Simulation summary

With PBE+D3(BJ), we obtain for NaGaSeTe (space group #160) a density of states within about 0.2 eV of the Fermi level of 0.835 states/eV per atom and a mean Fermi velocity of 3.602 10⁵ m/s.
With PW91, we obtain for bcc Fe (space group #229) a density of states within about 0.2 eV of the Fermi level of 0.912 states/eV per atom, a mean Fermi velocity of 4.243 10⁵ m/s, a spin polarisation near the Fermi level of 46.28 % and a largest spin moment on one atom of 2.165 μB. In the lab, it shows an ordered moment of 2.2 μB (for Fe, neutron scattering).
With optB88-vdW, we obtain for PbHg₄Se₅ (space group #139) (at 3 GPa) a density of states within about 0.2 eV of the Fermi level of 0.356 states/eV per atom.
Calculations on HfSn (space group #166) with LDA yield a density of states within about 0.2 eV of the Fermi level of 0.731 states/eV per atom.
Calculations on HfMoN₂ (space group #58) (ε_[010] = -1%, uniaxial) with PBE yield a density of states within about 0.2 eV of the Fermi level of 0.445 states/eV per atom.
With PBE, we obtain for ordered Cd₀.₅Hg₀.₅S (space group #123) a density of states within about 0.2 eV of the Fermi level of 0.262 states/eV per atom, a mean Fermi velocity of 4.862 10⁵ m/s, a shear modulus (Hill average) of 24.10 GPa, a Young's modulus (Hill average) of 64.80 GPa, an elastic constant C11 of 104.7 GPa and an elastic constant C12 of 48.29 GPa.
Calculations on YRh₂Si₂ (space group #139) (at 4 GPa) with WC yield a density of states within about 0.2 eV of the Fermi level of 0.429 states/eV per atom.
With AM05, we obtain for ordered Ba₀.₅Sr₀.₅RuO₃ (space group #38) (shear strain of +4.5% between the [001] and [010] directions) a density of states within about 0.2 eV of the Fermi level of 0.602 states/eV per atom.
With WC, we obtain for NbMoCu₆ (space group #187) (at 8 GPa) a density of states within about 0.2 eV of the Fermi level of 0.862 states/eV per atom.
Calculations on NaTiNI (space group R3m) with PBEsol yield a density of states within about 0.2 eV of the Fermi level of 0.441 states/eV per atom, a mean Fermi velocity of 1.861 10⁵ m/s, a spin polarisation near the Fermi level of 9.93 % and a largest spin moment on one atom of 0.512 μB.
Calculations on ordered Zr₀.₅Ti₀.₅Si (space group #11) with PBEsol yield a density of states within about 0.2 eV of the Fermi level of 0.297 states/eV per atom.
Calculations on Co3PdMn2 (space group P3m1) (+4.5% shear strain between [0001] and [11-20]) with r2SCAN yield a density of states within about 0.2 eV of the Fermi level of 0.885 states/eV per atom, a spin polarisation near the Fermi level of -24.21 % and a largest spin moment on one atom of 2.294 μB.